Calculated properties

Formula, Symmetry, Case, Method, Remark, Result, measured
tetragonal Ga₂InP₃, No. 119, +1.5% biaxial strain in the (110) plane, GFN1-xTB (tight binding), -, "energy relative to the unstrained cell 3.337 meV/atom; mean in-plane stress, positive in tension 1.488 GPa", -
Lu₂O₇Zr₂ pyrochlore, -, -, MACE-MPA-0 (machine-learned potential), -, bulk modulus 166 GPa, -
trigonal Pt₃Se₈V, No. 164, -, PBE+D3(BJ), -, density of states within about 0.4 eV of the Fermi level 0.383 states/eV per atom; spin polarisation near the Fermi level 42.67 %; largest spin moment on one atom 1.579 μB, -
wurtzite magnesium selenide, -, -, PET-MAD-S 1.6 (machine-learned potential), -, formation energy -1.47 eV/atom, "MgSe (NaCl type (B1), Fm-3m): formation enthalpy -272 kJ/mol (298 K)"
InGaAl4N6, Cm, -2% biaxial strain in the (010) plane, PET-MAD-S 1.6 (machine-learned potential), -, "energy relative to the unstrained cell 10.83 meV/atom; mean in-plane stress, positive in tension -7.649 GPa", -
trigonal CdMgS₄Zn₂, No. 156, +1.5% uniaxial strain along [11-20], SevenNet-l3i5 (machine-learned potential), -, volume 22.5 Å³/atom, -
monoclinic AlAs₂Cl₂Nb, No. 10, -, r2SCAN+D3(BJ), -, shortest distance from Al to its first shell of neighbours 2.543 Å; longest distance from Al to its first shell of neighbours 2.625 Å, -
WC-type molybdenum mononitride, -, +3% biaxial strain in the (0001) plane, PBEsol, -, strain normal to the (0001) plane -1.778 %, -
orthorhombic HfO₉Pb₃Ti₂, No. 65, -, r2SCAN, -, volume 12.9 Å³/atom, -
monoclinic Ga₃LuO₆, No. 8, -, PBE, -, mean electron effective mass 0.29 m_e, -
CuGeSeTe, P4/mmm, -, PET-OMat-S (machine-learned potential), without LO-TO splitting, highest zone-center phonon frequency 129 cm-1, -
tetragonal Fe₉Pd₂Pt, No. 123, -, AM05, -, density of states within about 0.4 eV of the Fermi level 1.134 states/eV per atom; spin polarisation near the Fermi level -50.88 %; largest spin moment on one atom 2.675 μB, -
tetragonal CdO₂Zn, No. 115, +1.5% uniaxial strain along [100], PET-MAD-S 1.6 (machine-learned potential), -, lowest optical phonon at the zone centre (negative if imaginary) 104.1 cm⁻¹, -
trigonal SSe₃Sn₂, No. 156, -, r2SCAN+D3(BJ), -, lattice constant a 3.784 Å; lattice constant c 24.61 Å; density 5.510 g/cm³; mean distance to the nearest neighbour 2.670 Å, -
MoFe2B4, Immm, -, MACE-MPA-0 (machine-learned potential), -, formation energy -0.39 eV/atom, -
cubic LiPb, No. 227, -, PBEsol, -, volume 24.6 Å³/atom, LiPb (R-3m): volume 22.21 Å³/atom (diffraction)
Li2TaNbO6, Amm2, at 5 GPa, PBEsol, -, lowest optical phonon at the zone centre (negative if imaginary) -46.19 cm⁻¹; mean electronic relative permittivity 3.475; long-wavelength refractive index (mean over directions) 1.864, -
Sn3Si7, I-4m2, "+1.5% uniaxial strain along [001], other dimensions held", optB88-vdW, -, calculated band gap 0.00 eV, -
tetragonal Al₂GaN₄Sc, No. 111, -, PBEsol, -, hole mass (harmonic mean over directions) 2.646 m_e; shear modulus (Hill average) 76.94 GPa; Young's modulus (Hill average) 202.0 GPa; elastic constant C11 238.0 GPa; elastic constant C12 147.7 GPa, -
SSeTa, -, "two-dimensional (2D) nanosheet, +4% biaxial strain in its plane", PBEsol, doubtful, work function 5.84 eV, -
orthorhombic CoMnNi₂, No. 47, "+1% uniaxial strain along [001], other dimensions held", r2SCAN, -, net magnetic moment 0.00 μB/atom, -
orthorhombic CaO₆SrTi₂, No. 38, -3% biaxial strain in the (001) plane, PBE0, -, calculated smallest direct gap 4.831 eV, -
gallium(III) antimonide (GaSb), -, +3% uniaxial strain along [111], LDA, -, volume 28.7 Å³/atom, -
cubic Ag₃Bi, No. 221, -, SevenNet-l3i5 (machine-learned potential), without LO-TO splitting, highest zone-center phonon frequency 94 cm-1, -